Computed values

C (R-3m, #166), sheet, 5-layer stack | revTPSS | E_vac − E_F: 4.2 eV [experiment: C (graphene, P63/mmc): work function = 4.6 eV (monolayer)]
CrB-type YbSi, (001) slab, thickness t = 11.5 Å | DFT-PBEsol | E_vac − E_F: 3.5 eV
W2MoN3 (P-62m), (10-10) surface, 17.2 Å film | DFT-r2SCAN | E_vac − E_F: 4.6 eV
CuSn3O4 (I4mm, #107), sheet, layer count 1 | rev-vdW-DF2 (remark: doubtful) | E_vac − E_F: 4.9 eV
Zr3Ta2C5 (R-3m, #166), (100) slab, thickness t = 11.2 Å | DFT-PBE | E_vac − E_F: 4.6 eV
half-Heusler LiInSn, (110) slab, thickness t = 11.8 Å | DFT-PBEsol (remark: doubtful) | E_vac − E_F: 3.7 eV
NbMo2 (P-3m1, #164), (0001) slab, thickness t = 14.0 Å | DFT-PBE | E_vac − E_F: 3.9 eV
RuCuBC (Amm2, #38), (010) slab, thickness t = 7.0 Å | rev-vdW-DF2 | E_vac − E_F: 5.1 eV
FeNiB2 (Pmn21), (010) surface, 15.3 Å film | DFT (LDA) | E_vac − E_F: 4.8 eV
BeCo2Si (Fm-3m, #225), (110) slab, thickness t = 7.5 Å | DFT-PBEsol | E_vac − E_F: 5.2 eV
CrZn2Te3 (Imm2, #44), (010) slab, thickness t = 19.8 Å | DFT-PBE | E_vac − E_F: 4.8 eV
BaFeCoAs2 (I-4m2, #119), (100) slab, thickness t = 7.8 Å | optB86b-vdW (remark: doubtful) | E_vac − E_F: 3.9 eV
RuNiGe4 (R-3m, #166), (11-20) slab, thickness t = 6.1 Å | DFT-r2SCAN | E_vac − E_F: 4.6 eV
Re3Ir (I4/mmm, #139), (100) slab, thickness t = 3.9 Å | DFT-PBEsol | E_vac − E_F: 4.9 eV
η2-AlCu, (100) slab, thickness t = 10.9 Å | revPBE | E_vac − E_F: 3.9 eV
ZrVWC2 (R3m), (11-20) surface, 4.6 Å film | DFT-PBEsol | E_vac − E_F: 3.5 eV
trigonal BaSi2, (11-20) slab, thickness t = 6.1 Å | DFT (LDA) | E_vac − E_F: 3.4 eV
RbAgHfTe3 (P21/m, #11), (010) slab, thickness t = 6.2 Å | PW91 | E_vac − E_F: 4.1 eV
TaNbRu2 (P2/m, #10), (100) slab, thickness t = 9.0 Å | DFT-r2SCAN | E_vac − E_F: 4.4 eV
CoAl2 (P-3m1, #164), (11-20) slab, thickness t = 5.5 Å | DFT-PBEsol | E_vac − E_F: 4.3 eV
Tl, (0001) film, roughly 14 Å in thickness, outermost Tl sites occupied by Al | DFT-PBE | E_vac − E_F: 4.0 eV
rutile CrO2, (100) slab, thickness t = 8.9 Å | DFT-PBE | E_vac − E_F: 6.1 eV
Ni3Sn2Sb2 (C2/m, #12), (001) slab, thickness t = 10.1 Å | DFT (LDA) | E_vac − E_F: 4.5 eV
C7Si (P3m1), (11-20) surface, 4.0 Å film | DFT-PBE | E_vac − E_F: 5.0 eV